Calculated properties

Task: estimate the HSE06+D3 result for In₂SnTe (I4̄2d).
Answer: highest Γ-point phonon frequency without LO–TO splitting (HSE06) 210 1/cm

Task: estimate the HSE06+D3 result for AgCN (R3m).
Answer: highest Γ-point phonon frequency without LO–TO splitting (HSE06) 2278 1/cm, dS/dΩ of the strongest Raman line with ω > 50 cm⁻¹ (HSE06) 466.1 10⁻⁹ per cm and steradian, HSE06 area fraction of the strongest peak in the Raman spectrum 76 %, sum of HSE06 scattering efficiencies of all Raman peaks above 50 cm⁻¹ excluding longitudinal optical phonons 610.8 10⁻⁹ per cm and steradian and position of the strongest Raman peak (HSE06) 2278 1/cm
As measured, AgCN (R3m) has a highest zone-centre phonon of 2164 cm⁻¹ (powder, infrared spectroscopy).

Task: estimate the HSE06 hybrid DFT result for LaOSe₂Ti (C2/m).
Answer: highest Γ-point phonon frequency without LO–TO splitting (HSE06) 538 1/cm, IR intensity of the strongest mode (HSE06) 1022 km/mol per formula unit, volume-normalized sum of all IR mode intensities calculated with HSE06 37.57 km/mol per Å³, HSE06-calculated ratio of the strongest infrared line's strength to the summed strength of all lines 28 % and frequency ω of the mode with the highest IR intensity at the HSE06 level 430 1/cm

Q: What does HSE06 hybrid DFT give for tetragonal zircon bismuth vanadate?
A: The highest Γ-point phonon frequency without LO–TO splitting (HSE06) is 904 1/cm, the IR intensity of the strongest mode (HSE06) is 3822 km/mol per formula unit, the volume-normalized sum of all IR mode intensities calculated with HSE06 is 101.48 km/mol per Å³, the HSE06-calculated ratio of the strongest infrared line's strength to the summed strength of all lines is 44 % and the frequency ω of the mode with the highest IR intensity at the HSE06 level is 751 1/cm.
When BiVO4 (I41/amd) is measured, the highest zone-centre phonon is 858 cm⁻¹ (Raman).

Task: estimate the HSE06 hybrid DFT result for Cr₃DyMg₂S₈ (R3̄m).
Answer: highest Γ-point phonon frequency without LO–TO splitting (HSE06) 377 1/cm, IR intensity of the strongest mode (HSE06) 1334 km/mol per formula unit, volume-normalized sum of all IR mode intensities calculated with HSE06 18.83 km/mol per Å³ and HSE06-calculated ratio of the strongest infrared line's strength to the summed strength of all lines 25 %

Q: What does HSE06 hybrid DFT give for CuO₁₀P₂Ti₂ (P2₁/c)?
A: The highest Γ-point phonon frequency without LO–TO splitting (HSE06) is 1180 1/cm, the dS/dΩ of the strongest Raman line with ω > 50 cm⁻¹ (HSE06) is 499.4 10⁻⁹ per cm and steradian, the sum of HSE06 scattering efficiencies of all Raman peaks above 50 cm⁻¹ excluding longitudinal optical phonons is 1275.1 10⁻⁹ per cm and steradian, the HSE06 area fraction of the strongest peak in the Raman spectrum is 39 % and the position of the strongest Raman peak (HSE06) is 723 1/cm.

Q: What does HSE06+D3 give for F₆In₂Ti (P3̄m1)?
A: The highest Γ-point phonon frequency without LO–TO splitting (HSE06) is 596 1/cm.

Task: estimate the HSE06 hybrid DFT result for Ni₃(AsO₄)₂ (nickel arsenate) (Cmce).
Answer: highest Γ-point phonon frequency without LO–TO splitting (HSE06) 876 1/cm, dS/dΩ of the strongest Raman line with ω > 50 cm⁻¹ (HSE06) 287.3 10⁻⁹ per cm and steradian, sum of HSE06 scattering efficiencies of all Raman peaks above 50 cm⁻¹ excluding longitudinal optical phonons 561.5 10⁻⁹ per cm and steradian, HSE06 area fraction of the strongest peak in the Raman spectrum 51 % and position of the strongest Raman peak (HSE06) 848 1/cm

Task: estimate the HSE06 hybrid DFT result for Bi₂ILaO₄ (P4/mmm).
Answer: highest Γ-point phonon frequency without LO–TO splitting (HSE06) 515 1/cm, IR intensity of the strongest mode (HSE06) 5464 km/mol per formula unit, volume-normalized sum of all IR mode intensities calculated with HSE06 52.03 km/mol per Å³, HSE06-calculated ratio of the strongest infrared line's strength to the summed strength of all lines 67 % and frequency ω of the mode with the highest IR intensity at the HSE06 level 244 1/cm

Q: What does HSE06+D3 give for O₃P₄ (Pnma)?
A: The highest Γ-point phonon frequency without LO–TO splitting (HSE06) is 844 1/cm, the HSE06-calculated ratio of the strongest infrared line's strength to the summed strength of all lines is 26 %, the IR intensity of the strongest mode (HSE06) is 363 km/mol per formula unit, the volume-normalized sum of all IR mode intensities calculated with HSE06 is 11.40 km/mol per Å³ and the frequency ω of the mode with the highest IR intensity at the HSE06 level is 836 1/cm.

Q: What does HSE06 hybrid DFT give for NiSeO₄ (nickel selenate) (Cmcm)?
A: The highest Γ-point phonon frequency without LO–TO splitting (HSE06) is 971 1/cm, the IR intensity of the strongest mode (HSE06) is 780 km/mol per formula unit, the volume-normalized sum of all IR mode intensities calculated with HSE06 is 39.98 km/mol per Å³, the HSE06-calculated ratio of the strongest infrared line's strength to the summed strength of all lines is 27 % and the frequency ω of the mode with the highest IR intensity at the HSE06 level is 785 1/cm.

Q: What does HSE06 hybrid DFT give for AlCrMgS₄ (Imma)?
A: The highest Γ-point phonon frequency without LO–TO splitting (HSE06) is 411 1/cm, the IR intensity of the strongest mode (HSE06) is 749 km/mol per formula unit, the volume-normalized sum of all IR mode intensities calculated with HSE06 is 25.04 km/mol per Å³, the HSE06-calculated ratio of the strongest infrared line's strength to the summed strength of all lines is 23 % and the frequency ω of the mode with the highest IR intensity at the HSE06 level is 340 1/cm.